C6H10Cl4N2Pt (P21/c): calculated and measured properties

### Volume
| source | value | notes |
|---|---|---|
| r2SCAN+rVV10 | 12.89 Å³/atom | calculated |
| experiment | 13.30 Å³/atom | 100 K, diffraction |